With vdW-DF3-opt2, we obtain for AuCu3-type YTl$_3$ a volume of 26.3 Å^3/atom. In experiments on it, the volume is 25.71 Å³/atom (diffraction).

Calculations on AcAgOSe in P4/nmm, tetragonal (+1% biaxial strain in the (110) plane) with MACE-MPA-0+D3(BJ) (machine-learned potential) yield a volume of 20.2 Å^3/atom.

With r2SCAN+D3(BJ), we obtain for MgCdSnS3 in P3m1 (+1% biaxial strain in the (11-20) plane) a volume of 20.8 Å^3/atom.

With DFT-PBEsol, we obtain for Hf$_3$SiO$_8$ in Immm, orthorhombic a volume of 11.3 Å^3/atom.